Simulation summary

Calculations on cubic RuWMo2 [Fm-3m] (lattice fixed to that of TaWMo2) with LDA yield a density of states within about 0.2 eV of the Fermi level of 1.357 states/eV per atom and a mean Fermi velocity of 3.689 10⁵ m/s.
Calculations on B2 TiAl [Pm-3m] with PBE yield a density of states within about 0.2 eV of the Fermi level of 1.139 states/eV per atom and a mean Fermi velocity of 2.742 10⁵ m/s.
With PBE, we obtain for AlB2-type ZrB2 [P6/mmm] a density of states within about 0.2 eV of the Fermi level of 0.103 states/eV per atom.
Calculations on cubic AuIn2 [Fm-3m] (under 4 GPa) with PBEsol yield a density of states within about 0.2 eV of the Fermi level of 0.323 states/eV per atom, a mean Fermi velocity of 11.84 10⁵ m/s, a Drude plasma energy (mean over directions) of 7.636 eV and a resistivity times mean free path, ρλ (mean over directions) of 10.74 10⁻¹⁶ Ω m².
Calculations on trigonal HfMoN [P3m1] (lattice fixed to that of HfMoC) with PBEsol yield a density of states within about 0.2 eV of the Fermi level of 0.342 states/eV per atom, a mean Fermi velocity of 5.671 10⁵ m/s, a Drude plasma energy (mean over directions) of 4.637 eV, a Drude plasma energy (in the basal plane) of 4.480 eV, a Drude plasma energy (along c) of 4.936 eV and a resistivity times mean free path, ρλ (mean over directions) of 13.95 10⁻¹⁶ Ω m².
With PBE, we obtain for L12 PtCu3 (+1.2% uniaxial deformation along [001]) a density of states within about 0.2 eV of the Fermi level of 0.449 states/eV per atom and a mean Fermi velocity of 5.148 10⁵ m/s.
Calculations on tetragonal TiRuAl [I4mm] with PBEsol yield a density of states within about 0.2 eV of the Fermi level of 0.988 states/eV per atom, a mean Fermi velocity of 1.891 10⁵ m/s, a spin polarisation near the Fermi level of -2.91 %, a shear modulus (Hill average) of 79.71 GPa, a Young's modulus (Hill average) of 207.6 GPa and an elastic constant C11 of 281.0 GPa.
With PBE, we obtain for tetragonal LaVBN [P4/nmm] (lattice fixed to that of LaNiBN) a density of states within about 0.2 eV of the Fermi level of 0.710 states/eV per atom.
With rVV10, we obtain for orthorhombic WMoIrPt [Pmm2] (lattice fixed to that of WMoIrCu) a density of states within about 0.2 eV of the Fermi level of 0.522 states/eV per atom and a mean Fermi velocity of 5.142 10⁵ m/s.
Calculations on AsAlNP [Pmm2] with optB88-vdW yield a density of states within about 0.2 eV of the Fermi level of 0.200 states/eV per atom and a mean Fermi velocity of 5.657 10⁵ m/s.
Calculations on rock-salt ScBi [Fm-3m] with r²SCAN yield a density of states within about 0.2 eV of the Fermi level of 0.154 states/eV per atom and a mean Fermi velocity of 6.558 10⁵ m/s.
With PBEsol, we obtain for L21 MgNi2Sb a density of states within about 0.2 eV of the Fermi level of 0.417 states/eV per atom, a mean Fermi velocity of 6.324 10⁵ m/s, a Poisson's ratio (Hill average) of 0.337, a longitudinal speed of sound in a polycrystal of 4.973 km/s, a transverse speed of sound in a polycrystal of 2.466 km/s and an elastic Debye temperature of 340.5 K.
With r²SCAN, we obtain for AgCd [Pm-3m] a density of states within about 0.2 eV of the Fermi level of 0.241 states/eV per atom, a mean Fermi velocity of 16.16 10⁵ m/s, a Drude plasma energy (mean over directions) of 9.327 eV and a resistivity times mean free path, ρλ (mean over directions) of 9.028 10⁻¹⁶ Ω m².
Calculations on cubic HfNi2Ga [Fm-3m] with LDA yield a density of states within about 0.2 eV of the Fermi level of 0.689 states/eV per atom and a mean Fermi velocity of 3.680 10⁵ m/s.
Calculations on rock-salt ScAs with PBEsol yield a density of states within about 0.2 eV of the Fermi level of 0.138 states/eV per atom, a Drude plasma energy (mean over directions) of 3.131 eV and a resistivity times mean free path, ρλ (mean over directions) of 37.40 10⁻¹⁶ Ω m².
Calculations on HfTiGe2 [P4/mmm] with RPBE yield a density of states within about 0.2 eV of the Fermi level of 0.278 states/eV per atom and a mean Fermi velocity of 3.663 10⁵ m/s.
Calculations on B2 RuAl with PBEsol yield a density of states within about 0.2 eV of the Fermi level of 0.773 states/eV per atom, a mean Fermi velocity of 5.696 10⁵ m/s, a shear modulus (Hill average) of 116.5 GPa, a Young's modulus (Hill average) of 297.3 GPa, an elastic constant C11 of 342.9 GPa and an elastic constant C12 of 159.9 GPa. Experimentally, RuAl (Pm-3m) has a shear modulus of 106 GPa (polycrystal, experimental column of Table 8) and a Young's modulus of 267 GPa.
With PBEsol, we obtain for trigonal TaWMoAs3 [P3m1] (lattice fixed to that of TaWMoP3) a density of states within about 0.2 eV of the Fermi level of 0.449 states/eV per atom, a Drude plasma energy (mean over directions) of 4.640 eV, a Drude plasma energy (in the basal plane) of 4.307 eV, a Drude plasma energy (along c) of 5.242 eV, a resistivity times mean free path, ρλ (mean over directions) of 12.64 10⁻¹⁶ Ω m² and a resistivity times mean free path, ρλ (in the basal plane) of 13.75 10⁻¹⁶ Ω m².
Calculations on trigonal PdNiSn2 [P-3m1] with optB86b-vdW yield a density of states within about 0.2 eV of the Fermi level of 0.502 states/eV per atom and a mean Fermi velocity of 7.368 10⁵ m/s.
Calculations on L12 Pt3Zn with PBEsol yield a density of states within about 0.2 eV of the Fermi level of 0.847 states/eV per atom, a mean Fermi velocity of 4.493 10⁵ m/s, a Drude plasma energy (mean over directions) of 6.467 eV and a resistivity times mean free path, ρλ (mean over directions) of 6.780 10⁻¹⁶ Ω m².
Calculations on LaAuGe [P63mc] (+1.6% uniaxial strain along [0001]) with r²SCAN (remark: doubtful) yield a density of states within about 0.2 eV of the Fermi level of 0.246 states/eV per atom.
With PBE, we obtain for WC-type MoP a density of states within about 0.2 eV of the Fermi level of 0.404 states/eV per atom, a mean Fermi velocity of 6.031 10⁵ m/s, a Drude plasma energy (mean over directions) of 5.389 eV, a Drude plasma energy (in the basal plane) of 5.095 eV, a Drude plasma energy (along c) of 5.934 eV and a resistivity times mean free path, ρλ (mean over directions) of 11.26 10⁻¹⁶ Ω m².
With r²SCAN, we obtain for hexagonal CdCuSi [P6_3/mmc] a density of states within about 0.2 eV of the Fermi level of 0.363 states/eV per atom, a Drude plasma energy (mean over directions) of 8.325 eV, a Drude plasma energy (in the basal plane) of 7.696 eV, a Drude plasma energy (along c) of 9.458 eV, a resistivity times mean free path, ρλ (mean over directions) of 7.991 10⁻¹⁶ Ω m² and a resistivity times mean free path, ρλ (in the basal plane) of 9.233 10⁻¹⁶ Ω m².
With WC, we obtain for Heusler YCu2In [Fm-3m] a density of states within about 0.2 eV of the Fermi level of 0.344 states/eV per atom and a mean Fermi velocity of 6.774 10⁵ m/s.